First-principles data

A (101) slab of intermetallic Sc5RhPd4 (P4/mmm) (12.8 Å slab) was studied in DFT (PBEsol), where its vacuum work function equals 3.65 eV. Within r2SCAN meta-GGA, neutral antisite gold on the palladium sublattice (Au_Pd) in intermetallic CrPd2Au (P4/mmm) (32 atoms per supercell, pure elements as reference) is found to have an E_f of 0.05 eV. Within r2SCAN meta-GGA, a neutral scandium vacancy defect (Vac_Sc) in ScZr2InN (scandium zirconium indium nitride) (P4/mmm) (supercell of 30 atoms) is found to have an average displacement of first-nearest-neighbor atoms away from the defect site of 0.052 Å and a largest atomic shift in the host crystal of 0.166 Å. Bi substituting for Si (site 1 of 2) in Y2Si2O7 (P21/m) (1 in 8) was studied in HISS, where its theoretical width of the largest electronic gap close to EF equals 3.591 eV, its theoretical electronic gap between occupied and empty levels equals 2.419 eV, its total spin moment ms of the cell equals 1 Bohr magnetons and its highest spin magnetic moment among all atomic sites equals 0.241 Bohr magnetons. Within r2SCAN meta-GGA, intermetallic In7Sn5 (Pmm2) is found to have a density of states N(E) averaged over approximately EF ± 0.4 eV of 0.454 states/eV per atom. A (100) slab of ScPd7As2 (scandium palladium arsenide) (I4/mmm) (8.0 Å slab) was studied in DFT (PBEsol), where its vacuum work function equals 4.53 eV. intermetallic La4Zn3Ga (R-3m) was studied in HSE06 hybrid DFT, where its theoretical energy gap equals 0.00 eV. Within r2SCAN meta-GGA, a neutral indium vacancy defect (Vac_In) in double perovskite Sr2InSbO6 (supercell of 40 atoms) is found to have a total spin moment ms of the cell of 3 Bohr magnetons and a highest spin magnetic moment among all atomic sites of 0.491 Bohr magnetons. Within r2SCAN+D3(BJ)-ATM, a (100) slab of GaAl2AsSb2 (I-4m2) (6.4 Å slab) is found to have a surface energy per unit area of 0.80 J/m². Within HSE06 hybrid DFT, a neutral nitrogen vacancy defect (Vac_N) in K2CuPbN6O12 (Fmmm) (supercell of 44 atoms) is found to have a density of states N(E) averaged over approximately EF ± 0.4 eV of 0.001 states/eV per atom, a total spin moment ms of the cell of 3 Bohr magnetons and a highest spin magnetic moment among all atomic sites of 0.679 Bohr magnetons. Within DFT (PBEsol), a (010) slab of intermetallic Au6Sn3Bi (Cmc21) (10.8 Å slab) is found to have a surface energy per unit area of 0.64 J/m². Within BEEF-vdW, a (10-10) surface slab of intermetallic Fe6Co5Ni (approximately 10 Å thick, {211} in cubic notation, with platinum replacing the outermost iron) is found to have a density of states N(E) averaged over approximately EF ± 0.2 eV of 0.862 states/eV per atom, a spin polarisation of the electronic states near the Fermi level of -67.40 % and a highest spin magnetic moment among all atomic sites of 2.838 Bohr magnetons. ZnCd2Te3 (zinc cadmium telluride) (Cmc21) was studied in PET-MAD-S 1.6 (machine-learned potential), where its Debye temperature ΘD from the average sound velocity equals 171.5 K. Within DFT (PBEsol), Cr2AgSe4 (chromium silver selenide) (I41/amd) is found to have a cell length a of 7.434 Å and a lattice parameter c of 10.50 Å. Within HSE06 hybrid DFT, a (10-10) slab of intermetallic SrPd2Ga (P63/mmc) (3.8 Å slab) (remark: doubtful: it includes the strain energy of another functional's geometry) is found to have a surface energy per unit area of 1.18 J/m². Within PET-MAD-S 1.6 (machine-learned potential), a (10-10) slab of Ba2SrS3 (barium strontium sulfide) (P-3m1) (15.2 Å slab) is found to have a surface energy per unit area of 1.01 J/m². A (001) slab of BiInS3 (bismuth indium sulfide) (Pnma) (19.5 Å slab) was studied in HISS, where its theoretical min. direct gap equals 2.903 eV. When BiInS3 (Pnma) is measured, the band gap is 1.3 eV (film, 500 nm, optical absorption). In substituting for Zr (12-fold site) in Zr5Te4 (I4/m) (1 in 15) was studied in r2SCAN meta-GGA, where its density of states N(E) averaged over approximately EF ± 0.4 eV equals 0.543 states/eV per atom. Within HSE06 hybrid DFT, an isolated sheet of ordered Hf0.8Zr0.2S0.8Se1.2 is found to have an E_vac − E_VBM of 6.39 eV. intermetallic TiV3 (Fm-3m) was studied in MGGAC, where its density of states N(E) averaged over approximately EF ± 0.4 eV equals 1.703 states/eV per atom. A (010) slab of intermetallic Pt3Ni2Al (Cmmm) (5.8 Å slab) was studied in r2SCAN meta-GGA, where its magnetic moment per atom equals 0.46 Bohr magnetons per atom. Within r2SCAN+rVV10, a neutral barium vacancy defect (Va_Ba) in Ba2VN3 (barium vanadium nitride) (Cmcm) (36 atoms per supercell, pure elements as reference) is found to have an E_f of 5.01 eV. Within AM05, niobium at the magnesium position (Nb_Mg) in AlB2-type MgB2 (1 of 8 replaced) is found to have a density of states N(E) averaged over approximately EF ± 0.4 eV of 0.282 states/eV per atom. A neutral zinc vacancy defect (Vac_Zn) in intermetallic Sc2HfZn6 (P6/mmm) (27 atoms per supercell, pure elements as reference) was studied in AM05 (remark: doubtful: it includes the strain energy of another functional's geometry), where its E_f equals 2.08 eV. A (110) slab of intermetallic WPd8 (I4/mmm) (11.6 Å slab) was studied in DFT (PBEsol), where its density of states N(E) averaged over approximately EF ± 0.2 eV equals 0.821 states/eV per atom. La3TiAlS7 (lanthanum titanium aluminum sulfide) (P63) was studied in OFR2 (remark: doubtful: the cell's symmetry or starting geometry may have kept it from a lower structure), where its density of states N(E) averaged over approximately EF ± 0.4 eV equals 0.228 states/eV per atom and its spin polarisation of the electronic states near the Fermi level equals 81.11 %. Lead at the indium position (Pb_In) (12-fold site) in intermetallic CaZnIn5 (P4/mmm) (1 of 20 replaced) was studied in r2SCAN+rVV10+SOC, where its density of states N(E) averaged over approximately EF ± 0.4 eV equals 0.377 states/eV per atom. Within DFT (PBEsol), the (101) surface of FeBi2 (I4/mcm) (10.9 Å film) is found to have a surface energy per unit area of 0.46 J/m². Within r2SCAN meta-GGA, As substituting for S in Li6S2Se (C2/m) (1 in 8) is found to have a theoretical width of the largest electronic gap close to EF of 2.184 eV and a theoretical electronic gap between occupied and empty levels of 0.517 eV. A (110) slab of intermetallic AgInBi (F-43m) (7.2 Å slab) was studied in DFT (PBEsol), where its surface energy per unit area equals 0.50 J/m². intermetallic ScNi4Cu (F-43m) was studied in HSE06 hybrid DFT, where its density of states N(E) averaged over approximately EF ± 0.4 eV equals 0.535 states/eV per atom. A neutral tin interstitial (Sn_i) in intermetallic Zr6PdSn2 (P31m) (27 atoms per supercell, pure elements as reference) was studied in r2SCAN meta-GGA, where its E_f equals 1.39 eV.